DFT results

Q: What does B3LYP give for lithium iodide (LiI) (Fm-3m, #225) (under 3 GPa)?
A: The theoretical band gap Eg is 5.9 eV.
Experiment gives LiI (NaCl structure, Fm-3m) at ambient pressure a band gap of 6.1 eV.

Q: What does PET-OMAD-S (machine-learned potential) give for Fe2GeS2Se (Pc, #7) (-1.6% axial strain in the [001] direction)?
A: The E_strain is 2.804 meV atom⁻¹ and the uniaxial stress σ (positive in tension) is -4.083 GPa.

Task: estimate the rev-vdW-DF2 result for ordered GeS0.5Se0.5 (Amm2, #38).
Answer: cell volume per atom 22 Å³/atom

Task: estimate the GGA-PBE result for intermetallic NbW3 (Pm-3m, #221) (in the NbZn3 lattice).
Answer: N(E) within ~0.2 eV of EF 1.276 states/eV per atom and average band velocity magnitude at EF 4.009 10⁵ m/s

Task: estimate the rev-vdW-DF2 result for Sc2Ge2Te5 (P-3m1, #164) (-0.75% equibiaxial strain in (0001)).
Answer: cell volume per atom 28 Å³/atom

Task: estimate the LDA result for RbGaO2 (Fd-3m) (+1% biaxial strain in the (001) plane) (remark: doubtful).
Answer: hole effective mass (harmonic mean over directions) 1.972 m_0

Q: What does r2SCAN+D3(BJ) give for Hg2Zn5S6Te (R3m, #160)?
A: The cell volume per atom is 22 Å³/atom.

Task: estimate the HSE06@PBE result for strontium zirconium hafnium oxide (Sr3Zr2HfO9) (P4/mmm, #123).
Answer: theoretical lowest direct band-gap energy E_dir 5.633 eV

Q: What does GGA-PBEsol give for cubic Ti2C (+0.5% equibiaxial strain in (001))?
A: The N(E) within ~0.4 eV of EF is 0.528 states/eV per atom, the E_strain is 0.378 meV atom⁻¹ and the half-trace of the in-plane stress tensor (compression negative) is 1.012 GPa.

Q: What does PET-OMAD-S (machine-learned potential) give for lead tin sulfide (PbSn4S5) (I4/mmm, #139) (-0.75% equibiaxial strain in (001))?
A: The cell volume per atom is 24 Å³/atom.

Q: What does MACE-MPA-0 (machine-learned potential) give for ordered MnTe0.5Se0.5 (R-3m, #166) ([11-20]–[0001] shear strain: +3%)?
A: The E_strain is 1.951 meV atom⁻¹ and the τ_shear is 0.948 GPa.

Q: What does PBE+U give for lithium titanium iron oxide (Li4TiFe3O8) (C2/m, #12)?
A: The length of lattice vector a is 10.31 Å, the b is 6.016 Å, the cell length c is 5.989 Å and the conventional-cell β is 125.4 °.

Q: What does HSE06+D3(BJ) give for In2Al3P2As3 (R3m)?
A: The theoretical band gap Eg is 1.6 eV.

Q: What does MS2 give for cobalt titanium oxide (CoTi2O4) (Fd-3m, #227)?
A: The total magnetic moment per atom is 0.1 μB per atom.

Task: estimate the PBE+D3(BJ) result for molybdenum rhenium sulfide (Mo3ReS8) (P-6m2, #187) (under 1.5 GPa).
Answer: length of lattice vector a 3.131 Å, cell length c 23.62 Å, ρ 6.049 g/cc, mean nearest-neighbour distance 2.394 Å, shortest S–X distance (X in the first shell) 2.393 Å and maximum first-shell bond length around sulfur 2.395 Å

Q: What does MACE-MPA-0 (machine-learned potential) give for LiAlNb2O6 (Pmm2) (at 4 GPa)?
A: The cell volume per atom is 12 Å³/atom.

Q: What does GGA-PBE give for CaBe2Ge2-type LaNi2As2 (-2.4% equibiaxial strain in (001))?
A: The N(E) within ~0.2 eV of EF is 0.482 states/eV per atom, the E_strain is 10.34 meV atom⁻¹ and the half-trace of the in-plane stress tensor (compression negative) is -3.898 GPa.

Task: estimate the PET-MAD-S 1.6 (machine-learned potential) result for K2Cd2PSb (P3m1, #156).
Answer: modulus of rigidity (Hill average) 10.72 GPa, VRH-averaged elastic modulus E 27.73 GPa, elastic constant C11 60.08 GPa, elastic constant C12 21.10 GPa, elastic constant C13 6.19 GPa and elastic constant C33 30.76 GPa

Task: estimate the PBE+D4 result for ordered In0.5Ga0.5As (R-3m, #166) (+0.8% equibiaxial strain in (0001)).
Answer: cell volume per atom 21 Å³/atom

Q: What does rev-vdW-DF2 give for ordered Ge0.5Sn0.5Se (Pma2, #28)?
A: The cell volume per atom is 26 Å³/atom.

Task: estimate the GGA-PBEsol result for ordered AlP0.4As0.6 (I-4m2, #119) (ε = +2% along [100], all other strain components zero).
Answer: mean nearest-neighbour distance 2.424 Å, shortest P–X distance (X in the first shell) 2.398 Å and maximum first-shell bond length around phosphorus 2.413 Å

Q: What does GGA-PBEsol give for ordered Ni2Ge0.5Si0.5 (R-3m, #166) (remark: doubtful: the cell's symmetry or starting geometry may have kept it from a lower structure)?
A: The mean nearest-neighbour distance is 2.277 Å, the length of lattice vector a is 3.759 Å, the cell length c is 18.45 Å and the mean Ni-site bond distance (CN = 10) is 2.518 Å.

Task: estimate the HSE result for Sc3In2N5 (R-3m) (+1.5% biaxial strain in the (0001) plane).
Answer: theoretical band gap Eg 2.4 eV

Task: estimate the SevenNet-l3i5 (machine-learned potential) result for Cr2MoN3 (P-62c).
Answer: E_form -0.5 eV/atom

Q: What does MACE-MPA-0 (machine-learned potential) give for Pt2PdNiSi4 (Pm) (at 5 GPa)?
A: The cell volume per atom is 14 Å³/atom.

Q: What does GGA-PBE give for ScBi2TiO6 (R3) (-4.5% biaxial strain in the (0001) plane, other dimensions held)?
A: The N(E) within ~0.2 eV of EF is 0.463 states/eV per atom, the E_strain is 62.44 meV atom⁻¹ and the half-trace of the in-plane stress tensor (compression negative) is -17.84 GPa.

Task: estimate the GGA-PBE result for Li3VTe3S (R3m).
Answer: lowest ω_opt(Γ) (< 0 if imaginary) 26.76 1/cm

Task: estimate the PET-OMAD-S (machine-learned potential) result for ordered Ga0.5Al0.5N (R3m, #160) (in the InAlN2 lattice).
Answer: elastic constant C44 80.19 GPa, Voigt-Reuss-Hill Poisson ratio ν_VRH 0.110, speed of sound (longitudinal, polycrystalline) 7.216 km/s, polycrystalline shear wave velocity 4.778 km/s and θD from elastic constants 663.5 K

Task: estimate the PET-OMat-S+D3(BJ) (machine-learned potential) result for cubic CaF2 (-2.4% equibiaxial strain in (001)).
Answer: E_strain 9.135 meV atom⁻¹ and half-trace of the in-plane stress tensor (compression negative) -4.596 GPa

Task: estimate the PET-OMat-S (machine-learned potential) result for Ba2LaTi3O9 (P-3m1).
Answer: modulus of rigidity (Hill average) 94.50 GPa, VRH-averaged elastic modulus E 239.0 GPa, elastic constant C11 300.1 GPa, elastic constant C12 104.2 GPa, elastic constant C13 102.7 GPa and elastic constant C33 302.2 GPa

Task: estimate the MACE-MPA-0 (machine-learned potential) result for rutile-type CaBr2 (under 1 GPa).
Answer: cell volume per atom 33 Å³/atom
When CaBr2 (Pnnm) at ambient pressure is measured, the volume is 32.74 Å³/atom (diffraction).

Q: What does MACE-MPA-0 (machine-learned potential) give for intermetallic TiNbRu4 (F-43m, #216)?
A: The speed of sound (longitudinal, polycrystalline) is 5.473 km/s, the polycrystalline shear wave velocity is 2.179 km/s and the θD from elastic constants is 294.9 K.